Computed values

## ThHf₂W₂Al₁₈ in Fd3̄m
r2SCAN results
E_form: -0.3 eV per atom

## K₂ZnOsO₆ in Fm3̄m
r2SCAN results
net spin moment: 0.0 Bohr magnetons per atom

## BaCu2O4 in I41/a
r2SCAN results
static εr: 13

## Mg₇H₁₂F₂ in P2/m
HSE06 results
computed Eg (direct): 5.31 eV
ρ: 1.70 g/cm3
E_compound − E_competing phases: 6 meV/atom

## SbAsO3 in Pna21
r2SCAN+rVV10 results
net spin moment: 0.0 Bohr magnetons per atom

## KGa2 in Imma
PBE results
net spin moment: 0.0 Bohr magnetons per atom

## CuTe₂Cl in P2₁/c
r2SCAN+rVV10 results
cell volume per atom: 27 Å³/atom
observed: volume = 27.39 Å³/atom (diffraction)

## Li2CdSiS4 in Pmn21
r2SCAN results
ρ: 2.84 g/cm3
E_compound − E_competing phases: -31 meV/atom
E_coh per atom: 3.73 eV per atom
observed: density = 2.88 g/cm³ (orthorhombic, X-ray density)

## PbInNbS₂ in R3m
r2SCAN results
E_form: -0.8 eV per atom

## NbTcO₆ in P1
HSE06 results
computed Eg: 2.3 eV

## LaB₂C₄ in Cmmm
r2SCAN results
E_form: -0.3 eV per atom

## CaIn₂Te₄ in I4̄2m
HSE06 results
computed Eg: 1.5 eV

## Zr2NbTc3 in P-3m1
r2SCAN+rVV10, for the best-conducting or the mean polarisation results
lowest plasmon energy (best-conducting or mean polarization): 12.05 eV

## empressite (AgTe), gap: HSE06, wavelength: 589, thickness: 30
r2SCAN with spin-orbit coupling, by independent particles and with the shift to HSE06's gap results
polarization-dependent absorption edge shift including spin-orbit effects: 0.34 eV
linear absorption coefficient at a wavelength of 589 nm including spin-orbit effects: 64.79 per μm
solar cell efficiency limit η_max at 30 nm absorber thickness including spin-orbit interaction: 16.2 %
high-frequency dielectric constant in the independent-particle approximation with spin-orbit coupling: 18.60

## SnF₂ (tin difluoride) in P4/nmm
r2SCAN results
ρ: 4.06 g/cm3
E_compound − E_competing phases: 76 meV/atom
E_coh per atom: 4.00 eV per atom
observed: SnF2 (C2/c): density = 4.85 g/cm³ (293 K), cohesive energy = 3.81 eV per atom (heats of formation)

## Na5PS4Br2 in Amm2
r2SCAN results
high-frequency dielectric constant: 3.17

## ThNF in R-3m
r2SCAN+D4 results
net spin moment: 0.0 Bohr magnetons per atom

## Y₃Ni₃C₂ in P4̄m2
PBEsol results
fully quasi-harmonic average linear thermal expansivity at 300 K using the PBEsol functional: 8.9 ×10⁻⁶ K⁻¹
proportion of the expansion from γ > 0 modes offset by γ < 0 modes at 300 K in PBEsol: 1 %

## Ti5Ge3 in P63/mcm
linear response in r2SCAN results
λe-ph: 0.26

## LiMgPdAl in F-43m
PBEsol results
ρ(300 K) for 8 nm × 8 nm wire: 16.0 micro-ohm cm

## PbLaO2Cl in I4mm
r2SCAN results
E_form: -2.6 eV per atom

## chalcopyrite CdGeAs2 in I-42d
r2SCAN+D4 results
ρ: 5.57 g/cm3
E_compound − E_competing phases: -18 meV/atom
observed: density = 5.6 g/cm³ (chalcopyrite, pycnometric)

## epsilon1-tricopper germanide
r2SCAN results
net spin moment: 0.0 Bohr magnetons per atom

## Li₂PdPt in R3m
r2SCAN results
ρ: 9.60 g/cm3
E_compound − E_competing phases: 4 meV/atom
E_coh per atom: 3.76 eV per atom
total density of states (TDOS) at EF: 0.29 per eV per atom

## KNaGeF₆ in P312
r2SCAN results
cell volume per atom: 16 Å³/atom

## LuOCl (lutetium oxide chloride) in R3̄m
HSE06 results
computed Eg (direct): 6.29 eV

## AuAsTe in Pca2₁
HSE06 with spin-orbit coupling results
energy gap Eg from the HSE06 hybrid functional with spin–orbit interaction: 0.78 eV
spin splitting at the top of the valence band with the HSE06 hybrid functional: 53 meV
spin splitting at the bottom of the conduction band with the HSE06 hybrid functional: 86 meV
HSE06 VBM valley splitting: 0.000 meV
HSE06+SOC band gap indirectness (E_dir − Eg): 0.11 eV

## L12 ThRh₃
phonons alone in PBEsol, at 300 K results
electron mean free path at 300 K: 7.6 nm

## ZnBrCl in I2₁2₁2₁
r2SCAN+rVV10 results
ρ: 3.78 g/cm3
E_coh per atom: 2.70 eV per atom

## PoO₂ (polonium(IV) oxide) in Fm3̄m
HSE06 results
cell volume per atom: 13 Å³/atom
observed: volume = 14.93 Å³/atom (diffraction)

## Ti₃Mo₃Ge₂ in R32
r2SCAN+rVV10 results
maximum plasma frequency over all directions: 2.57 eV

## Li3NiCu2Al3 in P-62m
PBE results
cell volume per atom: 14 Å³/atom